crystal	symmetry	case	method	remark	result	measured
tetragonal CrCuSr<sub>2</sub>O<sub>3</sub>S	P4/nmm	-	DFT-PBEsol	-	largest local spin magnetic moment μ<sub>spin</sub> 2.335 Bohr magnetons	-
tetragonal Rh<sub>2</sub>LaB<sub>2</sub>N(100) surface	I4/mmm	7.7 Å film	PET-OMat-S (machine-learned potential)	-	E<sub>surf</sub> 1.63 J m-2	-
tetragonal SnCoRh<sub>2</sub>(100) surface	I4/mmm	6.0 Å film	MS1	-	mean density of states in a window of roughly ±0.2 eV centred on E<sub>F</sub> 0.717 states/eV per atom; spin polarization around the Fermi energy -22.56 %; largest local spin magnetic moment μ<sub>spin</sub> 2.149 Bohr magnetons	-
monoclinic TaZrHfTeSe<sub>5</sub>	Cm	-	r2SCAN+D3(BJ)	-	mean density of states in a window of roughly ±0.4 eV centred on E<sub>F</sub> 0.365 states/eV per atom; mixing energy relative to HfZrTaTe<sub>6</sub> and HfZrTaSe<sub>6</sub> in the Cm structure 11.79 meV/atom	-
monoclinic Cu<sub>5</sub>Pd<sub>7</sub>(100) surface	C2/m	10.8 Å film	DFT-r2SCAN	-	mean density of states in a window of roughly ±0.2 eV centred on E<sub>F</sub> 1.216 states/eV per atom	-
monoclinic N<sub>2</sub>H<sub>3</sub>I<sub>3</sub>	P2<sub>1</sub>/m	Ge<sub>N</sub> (4-fold site), 1 in 8	DFT (LDA)	doubtful: it includes the strain energy of another functional's geometry	energy of substitution -1.10 eV	-
RuCoNi6Si8	Pm	-	DFT-r2SCAN	-	mean density of states in a window of roughly ±0.4 eV centred on E<sub>F</sub> 0.277 states/eV per atom	-
MgZn3O4	P21/m	(010) surface, 7.5 Å film	DFT-PBEsol	-	computed smallest direct gap 0.365 eV	MgZn3O4 (alloy, P63mc): band gap 3.83 eV (film, optical absorption)
geikielite (magnesium titanate)	-	-	TPSSh	-	computed largest energy gap near the Fermi level 4.745 eV; computed energy of the lowest unoccupied state relative to the highest occupied state 4.745 eV	band gap 3.7 eV (geikielite)
cubic AlCuNiZr(110) surface	F-43m	8.6 Å film	DFT-PBEsol	-	work function Φ 3.99 eV	-
Ni2Al2Se5	P-3m1	sheet, 2 layers	r2SCAN+rVV10	not the ground state; doubtful	average nearest-neighbor distance 2.395 Å; out-of-plane distance between the outermost atoms 27.51 Å; mean spacing of neighbouring layers 15.45 Å	-
triclinic SnFrTe<sub>3</sub>(001) surface	P-1	7.1 Å film	DFT-HSE06	-	CBM depth below vacuum 3.12 eV	-
monoclinic ZrKSe<sub>2</sub>F(010) surface	P2<sub>1</sub>/m	5.7 Å film	DFT-PBEsol	-	computed smallest direct gap 0.902 eV	-
triclinic Hg<sub>5</sub>CdS<sub>6</sub>	P1	Ag<sub>Cd</sub>, 1 in 4	DD-PBE0	-	computed largest energy gap near the Fermi level 1.103 eV; total magnetization of the cell 1 Bohr magnetons; largest local spin magnetic moment μ<sub>spin</sub> 0.203 Bohr magnetons	-
Al<sub>4</sub>Cr	-	slab model of the (101) surface, about 12 Å thick ({215} on the underlying tetragonal axes)	HSEsol	-	mean density of states in a window of roughly ±0.2 eV centred on E<sub>F</sub> 0.373 states/eV per atom; spin polarization around the Fermi energy -26.15 %; largest local spin magnetic moment μ<sub>spin</sub> 3.421 Bohr magnetons	-
Ga2GeS	I-42d	-	mBEEF	-	volume per atom 22.2 Å³/atom	-
Cd2Hg2Se3Te	R3m	-	DFT-HSE06	-	computed energy of the lowest unoccupied state relative to the highest occupied state 0.118 eV	-
rhombohedral AlIn<sub>3</sub>N<sub>4</sub>(11-20) surface	R-3m	4.8 Å film	DFT-PBEsol	doubtful	work function Φ 4.56 eV	-
tetragonal Ni<sub>2</sub>Pt<sub>2</sub>GeSi	P4mm	neutral Ni<sub>Si</sub>, 24-atom cell, from the pure elements	MACE-MPA-0 (machine-learned potential)	-	formation energy 2.07 eV	-
tetragonal AlCr<sub>4</sub>V(101) surface	P4/mmm	8.2 Å film	SevenNet-l3i5 (machine-learned potential)	-	E<sub>surf</sub> 3.08 J m-2	-
triclinic ZnHgC<sub>4</sub>N<sub>4</sub>S<sub>4</sub>	P1	-	DFT-HSE06	-	computed largest energy gap near the Fermi level 3.674 eV; computed energy of the lowest unoccupied state relative to the highest occupied state 3.674 eV	-
cubic AlCuCoTa	F-43m	-	optB86b-vdW	doubtful: the gap is so narrow that the bands may be crossed or inverted	computed E<sub>g</sub> 0.03 eV	-
tetragonal Ir<sub>2</sub>LaGe<sub>2</sub>(100) surface	P4/nmm	6.4 Å film	DFT (LDA)	-	mean density of states in a window of roughly ±0.2 eV centred on E<sub>F</sub> 0.541 states/eV per atom	-
Hf3Zr4CN6	P1	neutral Hf vacancy (site 1 of 3), 28-atom cell, from the pure elements	DFT (LDA)	doubtful: it includes the strain energy of another functional's geometry	formation energy 3.67 eV	-
rhombohedral Zn<sub>4</sub>Si<sub>3</sub>GeO<sub>12</sub>	R3	-	DFT-r2SCAN	-	computed E<sub>g</sub> 3.95 eV	-
orthorhombic InZn<sub>7</sub>Ba<sub>2</sub>	C222	Sr<sub>Ba</sub>, 1 in 6	DFT-r2SCAN	-	unit cell dimension a 6.337 Å; unit cell dimension b 6.380 Å; cell length c 11.12 Å; average distance from the dopant site to its 17 nearest neighbors 3.506 Å; relative change in volume per atom -1.342 %	-
KIBr6	C2/m	Ba substituting for K, 1 in 4	MS-PBEl	doubtful: it includes the strain energy of another functional's geometry	energy of substitution -1.92 eV	-
tetragonal Zn<sub>2</sub>Rh<sub>2</sub>Mg(100) surface	P4/mbm	10.3 Å film	DFT-PBEsol	-	mean density of states in a window of roughly ±0.2 eV centred on E<sub>F</sub> 0.473 states/eV per atom	-
hexagonal Co<sub>12</sub>Y<sub>2</sub>P<sub>7</sub>	P-6	As<sub>P</sub> (site 1 of 3), 1 in 14	PBEsol+DMFT	-	maximum long-time d-shell magnetic moment in the paramagnetic phase 0.372 Bohr magnetons; highest instantaneous on-site magnetic moment of the d electrons 1.448 Bohr magnetons	-
trigonal TiNb<sub>3</sub>C<sub>2</sub>Ge<sub>2</sub>	P3m1	neutral Ti<sub>i</sub>, 32-atom cell	HISS	-	mean density of states in a window of roughly ±0.4 eV centred on E<sub>F</sub> 0.326 states/eV per atom	-
trigonal magnesium orthosilicate	P-3m1	Mn<sub>Mg</sub> (site 1 of 2), 1 in 12	r2SCAN+rVV10	-	energy of substitution 2.08 eV	-
L21 AlFeCo<sub>2</sub>	-	-	DFT-r2SCAN	-	mean density of states in a window of roughly ±0.4 eV centred on E<sub>F</sub> 0.359 states/eV per atom; spin polarization around the Fermi energy 4.12 %; largest local spin magnetic moment μ<sub>spin</sub> 2.898 Bohr magnetons	CoFe0.5Al0.5 (Pm-3m): ordered moment 2.68 μB (film, 10 nm, for Fe, 300 K, XMCD sum rules)